Calculated properties

When a neutral F interstitial in stishovite (silica) (24-atom cell) is calculated with HSE06@PBE, the calculated largest gap near E$_{F}$ is 3.901 eV, the calculated HOMO-LUMO energy gap ΔE$_{HL}$ is 3.349 eV, the cell spin magnetic moment is 1 μB and the largest atomic spin magnetic moment is 0.381 μB. When undoped SiO2 (P42/mnm) is measured, the optical gap is 8.75 eV (single crystal, 290 K, optical absorption threshold).

We ran DFT-r2SCAN on an Al atom occupying a Sn lattice site in ordered Sn$_{0.25}$Si$_{0.75}$C (space group P$\bar{4}$3m, #215) (1 in 4) and found that its calculated largest gap near E$_{F}$ is 1.967 eV and its calculated HOMO-LUMO energy gap ΔE$_{HL}$ is 0.000 eV.

We ran SCAN on CdMn$_{3}$Se$_{4}$ (space group P3m1, #156) (under +2.4% of biaxial strain in the (0001) plane) and found that its calculated largest gap near E$_{F}$ is 0.716 eV and its calculated HOMO-LUMO energy gap ΔE$_{HL}$ is 0.716 eV.

When a neutral Al vacancy (next to 1 Al and 3 Te) in ordered AlTe$_{0.5}$Se$_{0.5}$ (space group R3m, #160) (28-atom cell) is calculated with RPBE+D3, the calculated largest gap near E$_{F}$ is 0.912 eV and the calculated HOMO-LUMO energy gap ΔE$_{HL}$ is 0.000 eV.